When rhombohedral ordered Mg₁.₅Zn₀.₅SiO₄ [R3̄m, rhombohedral] is calculated with SevenNet-l3i5 (machine-learned potential) (remark: without LO-TO splitting), the highest optical phonon frequency at Γ is 793 cm^-1. When hexagonal Ga₂CuAgO₄ [P6̄m2, hexagonal] (-3.6% biaxial strain in the (0001) plane, other dimensions held) is calculated with PET-OMat-S (machine-learned potential) (remark: without LO-TO splitting), the highest optical phonon frequency at Γ is 742 cm^-1. When tetragonal ordered YGa₀.₅Al₀.₅N₂ [I4̄, tetragonal] is calculated with GGA-PBEsol (remark: doubtful), the conduction-band effective mass is 0.65 m_0. When tetragonal Cd₂TaTi [P4/mmm, tetragonal] is calculated with r²SCAN, the ΔE_f is 0.11 eV/atom. We ran r²SCAN on cubic Cr₇V [Pm3̄, cubic] and found that its ΔE_f is 0.32 eV/atom. We ran GGA-PBEsol on tetragonal rutile VO₂ and found that its volume is 9.6 Å³/atom. Experiment gives VO2 (P42/mnm) a volume of 9.77 Å³/atom (diffraction). When LaAuSeTe [R-3m] is calculated with HSE, the ΔE_f is -1.32 eV/atom. We ran DFT-LDA on tetragonal Li₂Mg₂SbBi [P4mm, tetragonal] and found that its volume is 23.3 Å³/atom. When tetragonal PrTeF [P4/nmm, tetragonal] is calculated with SevenNet-l3i5 (machine-learned potential) (remark: without LO-TO splitting), the highest optical phonon frequency at Γ is 243 cm^-1. When tetragonal Sn₂CdPbSb₄ [I4̄, tetragonal] (-0.8% biaxial strain in the (001) plane) is calculated with PET-OMat-S (machine-learned potential), the E_strain is 0.540 meV/atom and the mean in-plane stress σ_∥ (positive = tensile) is -0.267 GPa. We ran revTPSS on AuSbTe [C2/c] (remark: doubtful: it includes the strain energy of another functional's geometry) and found that its ΔE_f is -0.06 eV/atom. We ran HSE on rhombohedral NiSrF₆ [R3̄m, rhombohedral] (at 4 GPa) and found that its volume strain ε_V is -5.779 %. When orthorhombic Bi₂ZnCaBa [Cmc2₁, orthorhombic] (+1% biaxial strain in the (001) plane) is calculated with vdW-DF3-opt2, the volume is 32.9 Å³/atom. We ran GGA-PBEsol on tetragonal ordered Hf₁.₅Zr₀.₅Sn [P4̄m2, tetragonal] (-1.5% biaxial strain in the (001) plane) and found that its DOS within ~0.2 eV of E_F is 0.642 states/eV per atom, its E_strain is 5.033 meV/atom and its mean in-plane stress σ_∥ (positive = tensile) is -2.355 GPa. When cubic AlAu₂Hf [Fm3̄m, cubic] is calculated with r²SCAN, the DOS within ~0.2 eV of E_F is 0.279 states/eV per atom, the average band velocity magnitude at E_F is 8.688 10⁵ m/s, the direction-averaged Drude plasma frequency is 5.870 eV and the mean ρ_0 × λ over crystal directions is 13.70 10⁻¹⁶ Ω m². When monoclinic PbSnAu₂Cu₂O₄ [C2, monoclinic] is calculated with HSE, the ΔE_f is -0.58 eV/atom. We ran DSH on monoclinic Rb₂HOBr [P2₁/m, monoclinic] (+0.5% uniaxial strain along [001]) and found that its calculated direct band gap is 7.549 eV. When Ba3Lu4O9 [R32] is calculated with r²SCAN (remark: without LO-TO splitting), the highest optical phonon frequency at Γ is 690 cm^-1. When tetragonal Li₂RbSeCl [I4mm, tetragonal] (on the lattice of CsLi2SeCl) is calculated with vdW-DF2, the calculated direct band gap is 2.507 eV. We ran LDA (VWN) on CaZnAgIn [F-43m] (on the lattice of CaAuAgIn) and found that its DOS within ~0.2 eV of E_F is 0.351 states/eV per atom and its average band velocity magnitude at E_F is 8.718 10⁵ m/s. We ran r²SCAN on cubic Cu₅Sc [F4̄3m, cubic] and found that its ΔE_f is -0.17 eV/atom. We ran N12 on tetragonal SnPtRh₂ [P4/mmm, tetragonal] (remark: without LO-TO splitting) and found that its highest optical phonon frequency at Γ is 211 cm^-1. When orthorhombic Hg₂MgSe₂Te [Imm2, orthorhombic] is calculated with r²SCAN, the calculated VBM–CBM gap is 0.42 eV. When cubic MnZrBa₂O₆ [Fm3̄m, cubic] is calculated with HSE (remark: not the ground state), the calculated VBM–CBM gap is 3.06 eV. We ran DD-RSH-CAM on tetragonal WCaO₄ (-1.5% uniaxial strain along [001]) and found that its calculated VBM–CBM gap is 7.48 eV. When monoclinic MgSr₅O₆ [C2/m, monoclinic] is calculated with HSE, the calculated VBM–CBM gap is 4.91 eV. When FeCr2S4 [C2/m] is calculated with GGA-PBEsol, the volume is 12.9 Å³/atom. When FeCr2S4 (Fd-3m) is measured, the volume is 17.83 Å³/atom (diffraction). We ran DD-r²SCANH+SOC on rhombohedral AlGaB₃N₅ [R3m, rhombohedral] (at 20 GPa) and found that its calculated direct band gap is 5.658 eV. When monoclinic SbGa₃Se₄S₂ [Cm, monoclinic] is calculated with GGA-PBEsol, the ΔE_f is -0.45 eV/atom. When orthorhombic Cu₂GeSSe₂ [Cmc2₁, orthorhombic] is calculated with HLE16, the conduction-band effective mass is 0.18 m_0. When orthorhombic Ge₃Pb₃C₂ [Pmm2, orthorhombic] is calculated with HSE, the ΔE_f is 0.60 eV/atom. When monoclinic ordered Si₀.₂₅Sn₀.₇₅O₂ [C2/m, monoclinic] is calculated with PET-OMAD-S (machine-learned potential) (remark: without LO-TO splitting), the highest optical phonon frequency at Γ is 771 cm^-1.